Simulation summary

compound, symmetry, system, functional, remark, result, expt.
tetragonal indium aluminum phosphide (In2AlP3), "I-4m2, tetragonal", on the lattice of In2AlAs3, PBE, -, bulk modulus 37 GPa, -
layered lithium nickel oxide, -, +3.6% biaxial strain in the (0001) plane, PBEsol, -, lattice constant a 2.961 Å; lattice constant c 13.64 Å; density 4.698 g/cm³; mean distance to the nearest neighbour 2.014 Å; shortest distance from Ni to its first shell of neighbours 1.972 Å; longest distance from Ni to its first shell of neighbours 1.972 Å, "unstrained LiNiO2 (hexagonal layered, R-3m): a = 2.885, c = 14.2 Å; unstrained LiNiO2 (layered, R-3m): density 4.8 g/cm³ (theoretical (crystallographic) density)"
CuAu-ordered Ga2AsSb, -, "+3% biaxial strain in the (001) plane, other dimensions held", PBEsol, -, lowest optical phonon at the zone centre (negative if imaginary) 63.90 cm⁻¹, -
trigonal molybdenum vanadium sulfide (MoVS4), "P-3m1, trigonal", +0.5% uniaxial strain along [1-100], LAK, -, magnetic moment 0.16 μB/atom, -
cubic barium titanate, -, -, PBE, -, bulk modulus 161 GPa, bulk modulus 200 GPa (cubic perovskite)
orthorhombic Nb2AsP, "Imm2, orthorhombic", +1% uniaxial strain along [001], PBE, -, "density of states within about 0.4 eV of the Fermi level 0.294 states/eV per atom; energy relative to the unstrained cell 0.856 meV/atom; uniaxial stress, positive in tension 1.752 GPa", -
orthorhombic SnGe2SiO8, "Cmm2, orthorhombic", "+2% biaxial strain in the (001) plane, other dimensions held", PBE, -, calculated smallest direct gap 1.059 eV, -
ZnTe, F-43m, -, r2SCAN+D4, without LO-TO splitting, highest zone-center phonon 181 cm-1, "highest zone-centre phonon 177 cm⁻¹ (zinc blende, single crystal, 300 K, off-resonance Raman)"